tetragonal tantalum osmium boride Ta<sub>2</sub>OsB<sub>2</sub> (space group #127); DFT (r2SCAN); atomic volume 11.9 Å^3/atom
Sr2SiS4 (space group Ama2); DFT (r2SCAN); atomic volume 25.4 Å^3/atom
cubic V<sub>2</sub>ReNi intermetallic (space group #225), spin-unpolarized; DFT (r2SCAN); atomic volume 12.9 Å^3/atom
trigonal Y<sub>2</sub>Mg<sub>5</sub>Pt<sub>5</sub>Sn<sub>3</sub> intermetallic (space group #156); DFT (PBE); atomic volume 21.8 Å^3/atom
monoclinic VTcBr<sub>4</sub>Cl<sub>2</sub> (space group #5); r²SCAN+U; atomic volume 28.2 Å^3/atom
Mn4F15 (space group P1); r²SCAN+U; atomic volume 12.4 Å^3/atom
trigonal rubidium zirconium nitride RbZr<sub>2</sub>N<sub>3</sub> (space group #164); DFT (r2SCAN); atomic volume 14.8 Å^3/atom
triclinic Na<sub>2</sub>C<sub>2</sub>O<sub>4</sub>(CO<sub>3</sub>) (space group #2); DFT (PBEsol); atomic volume 15.1 Å^3/atom
cubic LuSF (space group #198); DFT (PBE); atomic volume 18.3 Å^3/atom [experiment: LuSF (R-3m): volume 18.72 Å³/atom (diffraction)]
rhombohedral Li<sub>4</sub>PtSn<sub>3</sub> intermetallic (space group #166); DFT (r2SCAN); atomic volume 17.9 Å^3/atom
monoclinic potassium chromium selenide KCr<sub>5</sub>Se<sub>8</sub> (space group #10); DFT (r2SCAN); atomic volume 22.6 Å^3/atom
triclinic SbB<sub>3</sub>S<sub>6</sub> (space group #2); DFT (r2SCAN); atomic volume 27.8 Å^3/atom
CsAgO (space group Cmcm); r²SCAN+rVV10; atomic volume 25.2 Å^3/atom [experiment: CsAgO (I4/m): volume 27.01 Å³/atom (diffraction)]
Sb3AsTe3 (space group R3m); r²SCAN+rVV10; atomic volume 30.5 Å^3/atom
hexagonal calcium selenide (space group #194); DFT (r2SCAN); atomic volume 26.5 Å^3/atom
trigonal lanthanum bismuth iodide La<sub>2</sub>BiI<sub>2</sub> (space group #164); DFT (r2SCAN); atomic volume 41.9 Å^3/atom
monoclinic lanthanum yttrium iodide LaYI<sub>3</sub> (space group #12); r²SCAN+rVV10; atomic volume 39.0 Å^3/atom
hexagonal lanthanum rhodium silicide LaRh<sub>3</sub>Si<sub>2</sub> (space group #191); DFT (PBE); atomic volume 16.9 Å^3/atom
monoclinic ordered Hf<sub>0.5</sub>Zr<sub>0.5</sub>O<sub>2</sub> (space group #4); hybrid DFT (HSE06); atomic volume 11.2 Å^3/atom
Sr2CoOsO6 (space group I4/m); DFT (r2SCAN); atomic volume 12.1 Å^3/atom
2H-YCuO<sub>2</sub> (space group #194); DFT (r2SCAN); atomic volume 15.3 Å^3/atom
monoclinic potassium hafnium zirconium oxide K<sub>2</sub>Hf<sub>3</sub>ZrO<sub>9</sub> (space group #12); DFT (r2SCAN); atomic volume 15.7 Å^3/atom
orthorhombic thallous nitrate (space group #62); DFT (PBEsol); atomic volume 15.7 Å^3/atom
tetragonal hafnium copper bromide Hf<sub>2</sub>CuBr (space group #129); DFT (PBE); atomic volume 21.5 Å^3/atom